Calculated properties

tetragonal ZrSnSi₂O₈ (I4̄), -1.5% biaxial strain in the (001) plane by r2SCAN -> unit cell dimension a 4.634 angstrom, unit-cell parameter c 10.83 angstrom, density 5.629 g/cc, nearest-neighbor distance averaged over all atoms 1.717 angstrom, distance from silicon to the closest atom in its first coordination shell 1.639 angstrom, longest Si bond length in the first coordination shell 1.648 angstrom
monoclinic Zn₄HgS₂Te₃ (Cm) by r2SCAN -> electron effective mass 0.12 m₀
Co3RuNi4Si4 (Cm) by r2SCAN+rVV10 -> net magnetic moment μ 0.34 μB per atom
NbCo2Cu (I4/mmm), on the lattice of MoCo2Cu by HSE06 -> near-Fermi-level density of states (DOS, window half-width ≈ 0.2 eV) 0.369 states/eV per atom, DOS spin polarization near E_F -36.98 %, largest atomic spin magnetic moment 1.175 Bohr magnetons
orthorhombic Ti₅Co₆Cu (Immm), -3% uniaxial strain along [001] by HSE06 -> calculated band gap 0.00 eV
cubic Cr₂AuSe₄ (Fd3̄m), spins parallel by PBEsol -> largest atomic spin magnetic moment 2.637 Bohr magnetons, near-Fermi-level density of states (DOS, window half-width ≈ 0.4 eV) 0.378 states/eV per atom, DOS spin polarization near E_F 59.51 %
Mg2NaAlTe4 (I-42m) by r2SCAN -> reciprocal of the direction-averaged inverse hole effective mass 0.514 m₀
tetragonal Mn₂PbAl (P4/mmm), on the lattice of Mn2GaAl by HSE03 -> near-Fermi-level density of states (DOS, window half-width ≈ 0.2 eV) 0.355 states/eV per atom, DOS spin polarization near E_F -44.73 %, largest atomic spin magnetic moment 3.160 Bohr magnetons
Ge2N2O (Cmc21) by HSE06 -> calculated E_g (direct) 4.608 eV
monoclinic Al₈C₂S₇O (Cm), -0.75% biaxial strain in the (010) plane by PBEsol -> reciprocal of the direction-averaged inverse hole effective mass 1.042 m₀, strain energy per atom 0.730 meV atom⁻¹, average in-plane stress (tensile positive) -0.792 GPa
tetragonal Sr₂Zn₄Ga₃Sn (P4̄m2), +1.2% biaxial strain in the (110) plane by r2SCAN -> near-Fermi-level density of states (DOS, window half-width ≈ 0.2 eV) 0.340 states/eV per atom, strain energy per atom 1.956 meV atom⁻¹, average in-plane stress (tensile positive) 1.245 GPa
orthorhombic Co₆Ga₅Ge (Cmmm), spins ferromagnetic by r2SCAN -> net magnetic moment μ 0.27 μB per atom
W2S3Te, sheet by PBEsol -> reciprocal of the direction-averaged inverse hole effective mass 0.509 m₀
orthorhombic Cs₂PdSe₂ (Immm) by LAK -> electron effective mass 1.07 m₀
C15b Laves phase MgCu₄Sn, -0.75% uniaxial strain along [001] by r2SCAN -> near-Fermi-level density of states (DOS, window half-width ≈ 0.2 eV) 0.140 states/eV per atom, strain energy per atom 0.399 meV atom⁻¹, σ (uniaxial, tension positive) -1.037 GPa
tetragonal TiTa₂Ge₂ (P4/mbm) by PBEsol -> V/N 16.0 Å³/atom
triclinic C₈H₈ClNO₆ (P1̄), at 2 GPa by r2SCAN+rVV10 -> calculated E_g (direct) 2.972 eV
orthorhombic Cu₂ZnGeTe₄ (Ama2) by MACE-MPA-0 (machine-learned potential) -> Hill shear modulus 17.84 GPa, Young's modulus E in the Hill approximation 47.17 GPa, highest zone-center phonon frequency of the computed cell 198.9 cm^-1, energy relative to the I4̄2m ordering 1.119 meV atom⁻¹, Hill-averaged Poisson ratio 0.322, longitudinal sound velocity v_l (polycrystalline) 3.460 km s⁻¹
quaternary Heusler MnFeCoGa (F-43m), +0.75% biaxial strain in the (001) plane by PBEsol+DMFT -> calculated band gap 0.00 eV
rhombohedral NaRb₂Ag₃BiSb (R3m) by DD-RSH-CAM -> calculated band gap 1.45 eV
orthorhombic MnFe₈Ni₃ (Pmmm), on the lattice of MnFe8Pd3 by SevenNet-0 (machine-learned potential) -> Hill shear modulus 28.25 GPa, Young's modulus E in the Hill approximation 77.15 GPa, Hill-averaged Poisson ratio 0.365, longitudinal sound velocity v_l (polycrystalline) 4.286 km s⁻¹, aggregate shear-wave velocity V_S 1.974 km s⁻¹, θ_D from elastic constants 282.1 K
Sc4NiPd2Zn (R-3m) by PBEsol -> minimum optical phonon frequency ω_min at the Γ point (imaginary modes negative) 63.44 cm^-1
monoclinic FeCoPtNi (P2/m), +1% biaxial strain in the (100) plane by vdW-DF-C09 -> near-Fermi-level density of states (DOS, window half-width ≈ 0.2 eV) 0.873 states/eV per atom, mean magnitude of the group velocity on the Fermi surface 3.282 10⁵ m/s, DOS spin polarization near E_F -55.54 %, largest atomic spin magnetic moment 2.837 Bohr magnetons
orthorhombic germanium monosulfide (Imma) by r2SCAN+D3(BJ) -> calculated band gap 0.23 eV; vs lab value: GeS (phase not stated): band gap = 1.65 eV (indirect, bulk)
trigonal CuNiAl (P3m1) by PBEsol -> density 6.739 g/cc, nearest-neighbor distance averaged over all atoms 2.475 angstrom, unit cell dimension a 2.638 angstrom, unit-cell parameter c 12.20 angstrom, mean distance between the copper site and the 12 closest atoms 2.577 angstrom
orthorhombic CuGeO3 (Pmma) by OFR2 (remark: doubtful: the run may have ended in a false, metastable or unconverged electronic or spin state) -> calculated band gap 0.00 eV; vs lab value: optical gap = 3.5 eV (roughly, at an unstated temperature, from the absorption edge)
orthorhombic Zr₄Co (Ibam) by PBEsol -> calculated band gap 0.00 eV
NaNdO2 (R-3m) by PBEsol+SOC -> near-Fermi-level density of states (DOS, window half-width ≈ 0.2 eV) 1.127 states/eV per atom, largest atomic spin magnetic moment 2.798 Bohr magnetons, maximum absolute m_orb over all atomic sites 1.676 Bohr magnetons
monoclinic C₈H₆O₂ (P2₁/c) by r2SCAN+D3(BJ) -> formation energy from the elements -0.17 eV atom⁻¹
1T-palladium ditelluride by HSE06 -> near-Fermi-level density of states (DOS, window half-width ≈ 0.2 eV) 0.370 states/eV per atom, mean magnitude of the group velocity on the Fermi surface 6.704 10⁵ m/s
Ba5SSe4 (Immm) by r2SCAN (remark: doubtful) -> electron effective mass 0.43 m₀
hexagonal CaGaAsO (P6₃mc) by SCAN+rVV10 -> calculated band gap 1.90 eV